CdBe4S2Se3 [Imm2, No. 44] was studied in PBE0-1/3, where its theoretical smallest direct gap equals 4.427 eV. Ba2SrWO6 [I4/m, No. 87] was studied in hybrid DFT (HSE06), where its theoretical band gap equals 4.4 eV. L21 ZrNi2In was studied in hybrid DFT (HSE06) (remark: without LO-TO splitting), where its highest zone-center phonon equals 197 cm⁻¹. Within DFT (r2SCAN), Ba2AuAs [R-3m] is found to have a volume of 38 Å³ per atom. Within DD-r2SCANH, CuAu-ordered GaAlN2 is found to have a theoretical band gap of 4.8 eV. Sn2GeSiO8 [Cmm2] was studied in HISS, where its theoretical smallest direct gap equals 4.696 eV. Within HSE06+D3(BJ), InGaSe2I2 [Cm, No. 8] (+1.5% biaxial strain in the (010) plane, other dimensions held) (remark: without LO-TO splitting) is found to have a highest zone-center phonon of 268 cm⁻¹. Within DFT (r2SCAN), TiNb2Ta2N5 [P3m1, No. 156] is found to have a volume of 11 Å³ per atom. Within hybrid DFT (HSE06), Ni3Sn [P63/mmc] (+1.6% biaxial strain in the (10-10) plane) is found to have a density of states within about 0.2 eV of the Fermi level of 0.327 states/eV per atom, an energy relative to the unstrained cell of 6.140 meV/atom and a mean in-plane stress, positive in tension of 4.798 GPa. Within GFN1-xTB (tight binding), NaCl-type GaN is found to have a volume of 11 Å³ per atom. Experiment gives GaN (P63mc) a volume of 11.52 Å³/atom (diffraction). Within DFT (PBEsol), LiScSSe [P3m1] (remark: without LO-TO splitting) is found to have a highest zone-center phonon of 401 cm⁻¹. Within DFT (r2SCAN), Sc3In3Al2N8 [P2/m, No. 10] (-1% uniaxial strain along [010]) is found to have a volume of 11 Å³ per atom.